Computed values

| Crystal | Symmetry | System | measured | Method | Result |
|---|---|---|---|---|---|
| MgTi4O8 | #166 | -1.6% biaxial strain in the (0001) plane | - | DFT-r2SCAN | length of lattice vector a 5.891 angstrom; c lattice constant 14.30 angstrom; density 3.986 g/cm^3; ⟨dNN⟩ 1.989 angstrom; shortest bond length from Mg to its first coordination sphere 2.115 angstrom; maximum distance from Mg to its first-shell neighbors 2.115 angstrom |
| wurtzite BP | P63mc | - | BP (cubic, F-43m): density 2.97 g/cm³ (theoretical density) | DFT-PBEsol | length of lattice vector a 3.180 angstrom; c lattice constant 5.275 angstrom; density 3.004 g/cm^3; ⟨dNN⟩ 1.952 angstrom; smallest separation between any boron atom and another atom 1.952 angstrom |
| ordered Sn0.25Si0.25Ge0.5 | #156 | - | - | DFT-PBE | length of lattice vector a 4.180 angstrom; c lattice constant 20.50 angstrom; density 4.691 g/cm^3; ⟨dNN⟩ 2.504 angstrom; shortest bond length from Sn to its first coordination sphere 2.610 angstrom; maximum distance from Sn to its first-shell neighbors 2.685 angstrom |
| RbKMg2F6 | #123 | -0.8% biaxial strain in the (001) plane | - | DFT-PBEsol | length of lattice vector a 3.988 angstrom; c lattice constant 8.082 angstrom; density 3.710 g/cm^3; ⟨dNN⟩ 2.163 angstrom; shortest bond length from K to its first coordination sphere 2.809 angstrom; maximum distance from K to its first-shell neighbors 2.820 angstrom |
| Zn2STe | P-4m2 | - | - | DFT-PBE | length of lattice vector a 4.122 angstrom; c lattice constant 5.797 angstrom; density 4.897 g/cm^3; ⟨dNN⟩ 2.473 angstrom; shortest bond length from Zn to its first coordination sphere 2.422 angstrom; maximum distance from Zn to its first-shell neighbors 2.625 angstrom |
| Zn2Ge2C3 | #160 | - | - | DFT-PBEsol | length of lattice vector a 3.337 angstrom; c lattice constant 26.37 angstrom; density 6.112 g/cm^3; ⟨dNN⟩ 1.982 angstrom |
| H12CuSnN2O6 | #2 | - | - | r2SCAN+D3(BJ) | length of lattice vector a 4.778 angstrom; unit-cell parameter b 5.510 angstrom; c lattice constant 6.601 angstrom; density 3.210 g/cm^3; ⟨dNN⟩ 1.093 angstrom |
| Cr3MnSi4 | #146 | -0.8% biaxial strain in the (0001) plane | - | DFT (LDA) | length of lattice vector a 6.324 angstrom; c lattice constant 7.802 angstrom; density 5.960 g/cm^3; ⟨dNN⟩ 2.259 angstrom; shortest bond length from Cr to its first coordination sphere 2.267 angstrom; maximum distance from Cr to its first-shell neighbors 2.779 angstrom |
| Pt3Ni5Si4 | #156 | - | - | DFT-PBEsol | length of lattice vector a 3.905 angstrom; c lattice constant 11.16 angstrom; density 11.17 g/cm^3; ⟨dNN⟩ 2.350 angstrom |
| Fe2CoNi | #47 | - | - | DFT (LDA) | length of lattice vector a 2.414 angstrom; unit-cell parameter b 3.435 angstrom; c lattice constant 4.836 angstrom; density 9.498 g/cm^3; ⟨dNN⟩ 2.387 angstrom; shortest bond length from Fe to its first coordination sphere 2.362 angstrom |
| NaLiNb2O6 | #146 | - | - | DFT-PBEsol | length of lattice vector a 5.335 angstrom; c lattice constant 13.80 angstrom; density 4.565 g/cm^3; ⟨dNN⟩ 1.957 angstrom; shortest bond length from Na to its first coordination sphere 2.294 angstrom; maximum distance from Na to its first-shell neighbors 2.506 angstrom |
| ordered Na0.8Li0.2Br | #139 | -0.5% uniaxial strain along [001] | - | DFT-PBE | length of lattice vector a 4.223 angstrom; c lattice constant 29.42 angstrom; density 3.155 g/cm^3; ⟨dNN⟩ 2.891 angstrom; shortest bond length from Li to its first coordination sphere 2.785 angstrom; maximum distance from Li to its first-shell neighbors 2.986 angstrom |
| Li8HfO6 | R-3 | - | - | DFT-PBE | length of lattice vector a 5.492 angstrom; c lattice constant 15.48 angstrom; density 4.065 g/cm^3; ⟨dNN⟩ 1.942 angstrom |
| beta-FeB | #62 | - | a = 5.51, b = 2.95, c = 4.06 Å (powder, room-temperature XRD, on the paper's own axes), density 6.75 g/cm³ | DFT-PBE | length of lattice vector a 5.413 angstrom; unit-cell parameter b 2.945 angstrom; c lattice constant 3.995 angstrom; density 6.951 g/cm^3; ⟨dNN⟩ 1.965 angstrom |
| hcp Sc | #194 | - | a = 3.31, c = 5.25 Å (hcp (A3)), density 2.989 g/cm³ (hexagonal close packed, 298 K) | DFT-PBEsol | length of lattice vector a 3.279 angstrom; c lattice constant 5.079 angstrom; density 3.157 g/cm^3; ⟨dNN⟩ 3.168 angstrom; smallest separation between any scandium atom and another atom 3.168 angstrom |
| Hf3ZrO8 | Amm2 | - | - | DFT-r2SCAN | length of lattice vector a 3.572 angstrom; unit-cell parameter b 7.141 angstrom; c lattice constant 10.37 angstrom; density 9.471 g/cm^3; ⟨dNN⟩ 2.055 angstrom; shortest bond length from Hf to its first coordination sphere 2.050 angstrom |
| ordered Ga0.5Al0.5N | #156 | - | - | DFT-PBE | length of lattice vector a 3.172 angstrom; c lattice constant 20.56 angstrom; density 4.624 g/cm^3; ⟨dNN⟩ 1.923 angstrom; shortest bond length from Ga to its first coordination sphere 1.947 angstrom; maximum distance from Ga to its first-shell neighbors 1.986 angstrom |
| Ba2RuTaO6 | #123 | +2.4% biaxial strain in the (001) plane | - | DFT-PBEsol | length of lattice vector a 4.152 angstrom; c lattice constant 7.955 angstrom; density 7.903 g/cm^3; ⟨dNN⟩ 2.171 angstrom; shortest bond length from O to its first coordination sphere 1.943 angstrom; maximum distance from O to its first-shell neighbors 2.076 angstrom |
| Ba4Hf3ZrO10S2 | #99 | +1% biaxial strain in the (001) plane | - | DFT-PBE | length of lattice vector a 6.019 angstrom; c lattice constant 9.291 angstrom; density 6.908 g/cm^3; ⟨dNN⟩ 2.328 angstrom; shortest bond length from Ba to its first coordination sphere 2.965 angstrom; maximum distance from Ba to its first-shell neighbors 3.018 angstrom |
| ordered NiP0.5As0.5 | #38 | - | - | DFT-PBEsol | length of lattice vector a 4.924 angstrom; unit-cell parameter b 3.495 angstrom; c lattice constant 18.15 angstrom; density 7.125 g/cm^3; ⟨dNN⟩ 2.351 angstrom |
| YbZnS2 | #166 | at 8 GPa | - | DFT-PBE | length of lattice vector a 3.723 angstrom; c lattice constant 17.74 angstrom; density 7.076 g/cm^3; ⟨dNN⟩ 2.569 angstrom; shortest bond length from Zn to its first coordination sphere 2.527 angstrom; maximum distance from Zn to its first-shell neighbors 2.527 angstrom |
| MoReS4 | #187 | - | - | PBE+D3(BJ) | length of lattice vector a 3.139 angstrom; c lattice constant 11.92 angstrom; density 6.698 g/cm^3; ⟨dNN⟩ 2.398 angstrom |
| InGaAl2Sb4 | #115 | +2% uniaxial strain along [110] | - | DFT-PBE | length of lattice vector a 4.506 angstrom; c lattice constant 12.56 angstrom; density 4.726 g/cm^3; ⟨dNN⟩ 2.729 angstrom; shortest bond length from Ga to its first coordination sphere 2.720 angstrom; maximum distance from Ga to its first-shell neighbors 2.720 angstrom |
| RuAl4 | #12 | at 10 GPa | - | DFT (LDA) | length of lattice vector a 8.818 angstrom; unit-cell parameter b 2.877 angstrom; c lattice constant 6.250 angstrom; density 5.093 g/cm^3; ⟨dNN⟩ 2.549 angstrom; avg. NN distance at the Ru site (12 neighbors) 2.638 angstrom |
| LaNi2Zn | #194 | - | - | DFT-PBE | length of lattice vector a 5.290 angstrom; c lattice constant 16.49 angstrom; density 8.022 g/cm^3; ⟨dNN⟩ 2.651 angstrom; shortest bond length from Ni to its first coordination sphere 2.527 angstrom; maximum distance from Ni to its first-shell neighbors 2.652 angstrom |
| paramelaconite (Cu4O3) | - | -1.5% biaxial strain in the (001) plane | unstrained Cu4O3 (I41/amd): a = 5.837, c = 9.932 Å (diffraction); unstrained Cu4O3 (paramelaconite, tetragonal, I41/amd): density 6.04 g/cm³ | DFT-PBE | length of lattice vector a 5.853 angstrom; c lattice constant 10.01 angstrom; density 5.855 g/cm^3; ⟨dNN⟩ 1.882 angstrom; shortest bond length from Cu to its first coordination sphere 1.849 angstrom; maximum distance from Cu to its first-shell neighbors 2.005 angstrom |
| Mg3Be3Zn2S8 | #12 | at 4 GPa | - | DFT-PBE | length of lattice vector a 23.30 angstrom; unit-cell parameter b 3.399 angstrom; c lattice constant 6.245 angstrom; density 3.305 g/cm^3; ⟨dNN⟩ 2.297 angstrom; shortest bond length from Mg to its first coordination sphere 2.454 angstrom |
| In2MnFeO6 | #14 | - | - | PBE+U | length of lattice vector a 5.194 angstrom; unit-cell parameter b 5.395 angstrom; c lattice constant 9.541 angstrom; lattice angle β of the conventional cell 121.1 deg |
| 4H-GaN | - | started as P63mc | GaN (zincblende, wurtzite): density 6.1 g/cm³ (300 K) | PBE+D3(BJ) | length of lattice vector a 3.139 angstrom; c lattice constant 10.37 angstrom; density 6.282 g/cm^3; ⟨dNN⟩ 1.947 angstrom; smallest separation between any gallium atom and another atom 1.936 angstrom |
| ordered Ge0.7Si0.3 | #160 | +1.6% biaxial strain in the (10-10) plane | - | DFT-PBE | length of lattice vector a 4.008 angstrom; c lattice constant 49.85 angstrom; density 4.210 g/cm^3; ⟨dNN⟩ 2.448 angstrom; shortest bond length from Si to its first coordination sphere 2.390 angstrom; maximum distance from Si to its first-shell neighbors 2.472 angstrom |
| Ti2VMoSi8 | C222 | - | - | DFT-PBE | length of lattice vector a 8.202 angstrom; unit-cell parameter b 8.533 angstrom; c lattice constant 4.695 angstrom; density 4.722 g/cm^3; ⟨dNN⟩ 2.510 angstrom; shortest bond length from V to its first coordination sphere 2.527 angstrom |
| Pb2LaTaO6 | #25 | at 1.5 GPa | - | DFT-PBE | length of lattice vector a 3.988 angstrom; unit-cell parameter b 8.029 angstrom; c lattice constant 5.487 angstrom; density 7.847 g/cm^3; ⟨dNN⟩ 2.095 angstrom; avg. NN distance at the La site (5 neighbors) 2.324 angstrom |